Simulation summary

Sc$_4$N$_2$Te$_3$ in #62; PBEsol; V/N 21.9 Å³/atom
MoMnCoZn in F-43m; MACE-MPA-0 (machine-learned potential); ΔE$_f$ 0.06 eV/atom
HfZr$_3$SiC$_2$ in #63; HSE06; ΔE$_f$ -0.92 eV/atom
triclinic CaGe$_2$O$_5$, at 12 GPa; PET-OMat-S+D3(BJ) (machine-learned potential); V/N 10.6 Å³/atom; vs experimental value: CaGe2O5 (P-1) at ambient pressure: volume = 11.35 Å³/atom (diffraction)